Task: estimate the vdW-DF result for RhNi3Cu4 intermetallic [I4/mmm, No. 139].
Answer: net magnetic moment μ 0.2 μ_B/atom

Q: What does r²SCAN+rVV10 give for ScNi5 intermetallic [P6/mmm, No. 191]?
A: The net magnetic moment μ is 0.3 μ_B/atom.

Task: estimate the PBEsol result for Ir2CoPdSi2 (iridium cobalt palladium silicide) [P3m1, No. 156] (fixed Ir2CoNiSi2 cell).
Answer: net magnetic moment μ 0.0 μ_B/atom

Task: estimate the AM05 result for Rb2MnFeC6N6 [Fm-3m, No. 225] (+1% [111] uniaxial strain, lateral dimensions fixed).
Answer: net magnetic moment μ 0.1 μ_B/atom

Q: What does rev-vdW-DF2 give for MoPt2Se6 [C2/m]?
A: The net magnetic moment μ is 0.2 μ_B/atom.

Task: estimate the HSE06 result for CdCr2VO6 (cadmium chromium vanadium oxide) [R3, No. 146] (R3 site ordering, fraction of unlike pairs = 12%).
Answer: net magnetic moment μ 0.7 μ_B/atom

Task: estimate the LDA result for Rb2FeF5 (rubidium iron fluoride) [P4/mmm, No. 123] (ε_[001] = +3%, uniaxial).
Answer: net magnetic moment μ 0.0 μ_B/atom

Task: estimate the LDA result for USbTe [I4/mmm, No. 139].
Answer: net magnetic moment μ 0.8 μ_B/atom
Measurements on USbTe (P4/nmm) find a saturation moment per atom of 0.6433 μB (2 K, vibrating-sample magnetometry).